DFT-PBEsol run on Ge2ZrSnO6 in R3m, no. 160, +2% biaxial strain in (10-10), no Poisson relaxation finished: electron effective mass m* = 0.79 m0
PET-OMat-S+D3(BJ) (machine-learned potential) run on YSc2GaN4 in Cm, no. 8 finished: softest optical mode frequency at q = 0 (negative if unstable) = 110.9 cm⁻¹
LAK run on Ir2PtNiSi4 in Pm, no. 6, +2.4% strain applied along the [100] axis finished: mean density of states in a window of roughly ±0.2 eV centred on EF = 0.261 states/eV per atom, strain energy Es = 7.064 meV atom⁻¹, uniaxial tensile stress (negative in compression) = 6.243 GPa
DFT-PBE run on zinc-blende ZnS in F-43m, no. 216 finished: relative energy E_rel (reference: R3m structure) = -0.95 meV atom⁻¹
DFT-PBEsol run on Ga in Cmce, no. 64, -3.6% (001) biaxial strain finished: softest optical mode frequency at q = 0 (negative if unstable) = 84.55 cm⁻¹
PET-OMat-S+D3(BJ) (machine-learned potential) run on SnO2 in P42/nmc, no. 137 finished: cell volume per atom = 11.7 Å3/atom; vs observed: SnO2 (P42/mnm): volume = 11.97 Å³/atom (diffraction)
PET-OMat-S (machine-learned potential) run on FeMn2CSi in P4/mmm, no. 123 finished: softest optical mode frequency at q = 0 (negative if unstable) = -85.38 cm⁻¹
MACE-MPA-0 (machine-learned potential) run on Mn2CoCuGe2 in P-6m2 finished: bulk modulus B0 = 119 GPa
r2SCAN+rVV10 run on simple cubic Sb, 1 GPa finished: total density of states (TDOS) at EF = 0.440 states/eV per atom, Fermi-surface average of vF = 16.82 10⁵ m/s
DFT-PBEsol run on AuInFe4Se8 in F-43m, no. 216 finished: net magnetization = 0.28 μB/atom
DFT-r2SCAN run on Ge3S4Se2 in P-3m1, no. 164 (remark: doubtful: it includes the strain energy of another functional's geometry) finished: formation energy from the elements = -0.21 eV per atom
DFT-PBEsol run on NbW6 in Fmmm, no. 69, uniaxially strained by -3% along [100], zero transverse strain finished: average nearest-neighbour interatomic distance = 2.701 Å, d_min(W–first shell) = 2.695 Å, first-shell W bond distance (max.) = 3.212 Å
PET-OMAD-S (machine-learned potential) run on Mo6IrAu in Pm-3, no. 200 finished: cell volume per atom = 15.3 Å3/atom
DFT-PBEsol run on BaPbZr2O6 in Amm2, no. 38, +3% (001) biaxial strain finished: cell volume per atom = 15.1 Å3/atom
DFT-PBEsol run on SiGeN2O in P21, no. 4 finished: formation energy from the elements = -1.22 eV per atom
DFT-PBEsol run on BiInGa2O6 in R3, no. 146, [1-100]–[0001] shear strain: +2.4% finished: strain energy Es = 1.174 meV atom⁻¹, shear stress τ = 1.283 GPa
EAM (force field) run on FeCoNi2 in Fm-3m, no. 225 finished: elastic modulus C11 = 132.5 GPa, elastic modulus C12 = 140.2 GPa, elastic modulus C44 = 109.3 GPa
SevenNet-0 (machine-learned potential) run on CsPbF3 in I4/mcm, no. 140 finished: relative energy E_rel (reference: Pm-3m structure) = -6.26 meV atom⁻¹
MACE-MPA-0 (machine-learned potential) run on barium monoferrite (BaFe2S4), +2.4% (001) biaxial strain finished: cell volume per atom = 21.5 Å3/atom
PBE+D3 run on Cd4SSeTe2 in Pm, no. 6, 1 GPa (remark: doubtful) finished: directionally averaged hole effective mass (harmonic mean) = 0.142 m0
SevenNet-l3i5 (machine-learned potential) run on B2 CoFe in Pm-3m, -2% biaxial strain in the (001) plane finished: cell volume per atom = 11.4 Å3/atom; vs observed: unstrained CoFe (Pm-3m): volume = 11.66 Å³/atom (diffraction)
PBE+D3(BJ) run on ZrWSe2S2 in P3m1, no. 156 finished: cell volume per atom = 20.6 Å3/atom
DFT-PBEsol run on SrPbHfTiO6 in I-4, no. 82, +2% (100) biaxial strain finished: electron effective mass m* = 0.94 m0
DFT-PBE run on IrCo2Ni in P-6m2 (remark: doubtful: it includes the strain energy of another functional's geometry) finished: formation energy from the elements = 0.06 eV per atom
PET-OMat-S (machine-learned potential) run on SnSi3C2Ge2 in Cm, no. 8, -0.5% (001) biaxial strain finished: cell volume per atom = 16.6 Å3/atom
DFT-PBEsol run on 4H-Ag in P63/mmc, +1.5% uniaxial strain along [1-100], other dimensions held finished: average nearest-neighbour interatomic distance = 2.867 Å, d_min(Ag–first shell) = 2.867 Å, first-shell Ag bond distance (max.) = 2.904 Å
DFT (LDA) run on GeSi5C5Sn in P3m1, no. 156, -1.2% (0001) biaxial strain finished: mean density of states in a window of roughly ±0.4 eV centred on EF = 0.152 states/eV per atom
PET-OMat-S (machine-learned potential) run on TiPdSi2 in Pmn21, no. 31, -4.5% (001) biaxial strain finished: cell volume per atom = 13.9 Å3/atom
DFT-HSE06 run on LaGaAl2O6 in R3, no. 146 finished: calculated band gap = 5.43 eV
vdW-DF-C09 run on PbCdSSe in R3m, no. 160 finished: formation energy from the elements = -0.61 eV per atom
MACE-MPA-0 (machine-learned potential) run on Ag3Cd in P63/mmc, -0.75% uniaxial strain along [0001] finished: strain energy Es = 0.309 meV atom⁻¹, uniaxial tensile stress (negative in compression) = -0.705 GPa
DFT-PBEsol run on MgPtO2 in R-3m finished: cell volume per atom = 11.3 Å3/atom